{"compound": "B2 AlCo", "space_group": "Pm-3m", "method": "r²SCAN", "remark": "without LO-TO splitting", "maximum zone-center phonon frequency (no LO-TO splitting) [cm-1]": 351}
{"compound": "CdZnS2", "space_group": "P-4m2", "system": "at 4.5 GPa", "method": "GGA-PBEsol", "remark": "without LO-TO splitting", "maximum zone-center phonon frequency (no LO-TO splitting) [cm-1]": 331}
{"compound": "chalcopyrite ZnSiAs2", "space_group": "I-42d", "system": "-3% biaxial strain in the (100) plane, other dimensions held", "method": "GGA-PBEsol", "remark": "without LO-TO splitting", "maximum zone-center phonon frequency (no LO-TO splitting) [cm-1]": 422}
{"compound": "PbMgO2", "space_group": "P4mm", "method": "MACE-MPA-0+D3(BJ) (machine-learned potential)", "remark": "without LO-TO splitting", "maximum zone-center phonon frequency (no LO-TO splitting) [cm-1]": 556}
{"compound": "L10 TiGa", "space_group": "P4/mmm", "method": "r²SCAN", "remark": "without LO-TO splitting", "maximum zone-center phonon frequency (no LO-TO splitting) [cm-1]": 273}
{"compound": "AlZr3", "space_group": "Pm-3n", "method": "GGA-PBEsol", "remark": "without LO-TO splitting", "maximum zone-center phonon frequency (no LO-TO splitting) [cm-1]": 252}
{"compound": "rock salt RbF", "experiment": "highest zone-centre phonon = 156 cm⁻¹ (far-infrared reflection)", "method": "RPBE+D3", "remark": "without LO-TO splitting", "maximum zone-center phonon frequency (no LO-TO splitting) [cm-1]": 138}
{"compound": "hcp Cu", "space_group": "P6_3/mmc", "system": "-2.4% (11-20) biaxial strain", "method": "GFN1-xTB (tight binding)", "remark": "without LO-TO splitting", "maximum zone-center phonon frequency (no LO-TO splitting) [cm-1]": 167}
{"compound": "W2NaS4", "space_group": "P2/m", "method": "MACE-MPA-0 (machine-learned potential)", "remark": "without LO-TO splitting", "maximum zone-center phonon frequency (no LO-TO splitting) [cm-1]": 376}
{"compound": "CoSe", "space_group": "P6_3/mmc", "method": "GGA-PBEsol", "remark": "without LO-TO splitting", "maximum zone-center phonon frequency (no LO-TO splitting) [cm-1]": 254}
{"compound": "ZnSnS2", "space_group": "Cm", "method": "PBE+D3(BJ)", "remark": "without LO-TO splitting", "maximum zone-center phonon frequency (no LO-TO splitting) [cm-1]": 305}
{"compound": "Ga2TeSe", "space_group": "P-3m1", "system": "+1.5% uniaxial strain along [1-100], other dimensions held", "method": "MACE-MPA-0+D3(BJ) (machine-learned potential)", "remark": "without LO-TO splitting", "maximum zone-center phonon frequency (no LO-TO splitting) [cm-1]": 268}